Computed values

RPBE run on high tridymite (O2Si) finished: average volume per atom = 17.8 Å^3/atom [expt.: volume 15.23 Å³/atom (diffraction)]
optB86b-vdW run on ordered Li3P0.5As0.5 [P-6m2], +4.5% (10-10) biaxial strain finished: average volume per atom = 16.5 Å^3/atom
PET-OMat-S (machine-learned potential) run on scandium aluminum gallium nitride Sc2AlGa2N5 [R3m] finished: average volume per atom = 10.2 Å^3/atom
r2SCAN run on calcium tin oxide CaSnO2 [P4mm] finished: average volume per atom = 17.8 Å^3/atom
PBE+D3(BJ) run on titanium chloride TiCl4 [P2/c] finished: average volume per atom = 24.8 Å^3/atom [expt.: TiCl4 (P21/c): volume 29.62 Å³/atom (150 K, diffraction)]
SevenNet-0 (machine-learned potential) run on palladium cobalt silicide PdCo3Si8 [Cmmm] finished: average volume per atom = 13.7 Å^3/atom
MACE-MPA-0 (machine-learned potential) run on Co3CuTe4 [P2/m] finished: average volume per atom = 18.7 Å^3/atom
optB88-vdW run on face-centered cubic Ag finished: average volume per atom = 17.8 Å^3/atom [expt.: volume 17.06 Å³/atom (diffraction)]
PBE run on zinc-blende GaP [F-43m] finished: average volume per atom = 21.3 Å^3/atom [expt.: volume 20.24 Å³/atom (diffraction)]
vdW-DF-C09 run on lead titanium oxide PbTiO3 [P4mm], +1.2% (001) biaxial strain finished: average volume per atom = 12.4 Å^3/atom [expt.: unstrained PbTiO3 (P4mm): volume 12.68 Å³/atom (298 K, diffraction)]
PBE run on C5Si3Ti2 [R3m], -1.5% (0001) biaxial strain finished: average volume per atom = 11.3 Å^3/atom
AM05 run on L21 Au2InY finished: average volume per atom = 20.3 Å^3/atom [expt.: volume 20.58 Å³/atom (diffraction)]
PET-OMat-S (machine-learned potential) run on ordered Ga0.5Al0.5N [Cm], -2% (100) biaxial strain finished: average volume per atom = 10.9 Å^3/atom
PBEsol run on C7Mo2Si5 [R3m] finished: average volume per atom = 11.0 Å^3/atom
MACE-MPA-0 (machine-learned potential) run on HfTi3O8 [Cm], at 10 GPa finished: average volume per atom = 12.1 Å^3/atom
GFN1-xTB (tight binding) run on MoSSe [P-6m2] (remark: doubtful: it relaxed to a cell whose proportions differ from the given one's by over 8%) finished: average volume per atom = 19.1 Å^3/atom